DFT results

With r2SCAN, we obtain for Au1 Fe2 V2 (P4/mbm) a spin wave stiffness of 3050 meV Å² and an exchange stiffness of 16 pJ/m. With r2SCAN, we obtain for Ge2 Ni1 Sc2 (C2/m) a spin wave stiffness of 524 meV Å² and an exchange stiffness of 1.5 pJ/m. Calculations on Cr1 Ni1 V2 (P4/mmm) with r2SCAN yield a spin wave stiffness of 1430 meV Å² and an exchange stiffness of 19 pJ/m. Calculations on Ba2 Hf1 O6 Y1 (Fm-3m) with r2SCAN yield a spin wave stiffness of 845 meV Å² and an exchange stiffness of 2.1 pJ/m. With r2SCAN, we obtain for Cr1 Fe2 V5 (I4/mmm) a spin wave stiffness of 4340 meV Å² and an exchange stiffness of 22 pJ/m. With r2SCAN, we obtain for Ga1 Ru6 V5 (Cmmm) a spin wave stiffness of 994 meV Å² and an exchange stiffness of 7.4 pJ/m. Calculations on Lu1 Ni2 O4 (Fd-3m) with r2SCAN yield a spin wave stiffness of 314 meV Å² and an exchange stiffness of 4.7 pJ/m. With r2SCAN, we obtain for monostrontium ruthenate (R-3c) a spin wave stiffness of 504 meV Å² and an exchange stiffness of 6.6 pJ/m. In experiments on SrRuO3 (Pnma), the spin stiffness is 94.2 meV Å² (at 10 K, by inelastic neutron scattering, on coaligned single crystals).